How well do first-principles methods describe ThTi2O6 (C2/c)?

Density. Calculations give 6.32 g/cm³ with PBE, 6.43 g/cm³ with r2SCAN and 6.48 g/cm³ with HSE06. Experiment gives 6.462 g/cm³ (α, single crystal, from lattice constants, X-ray).

Volume. Calculations give 12.38 Å³/atom with PBE, 11.96 Å³/atom with PBEsol, 12.07 Å³/atom with HSE06, 12.41 Å³/atom with SevenNet-0 (machine-learned potential), 12.17 Å³/atom with r2SCAN and 12.13 Å³/atom with PET-MAD-S 1.6 (machine-learned potential). Measurements give 12.07 Å³/atom (diffraction).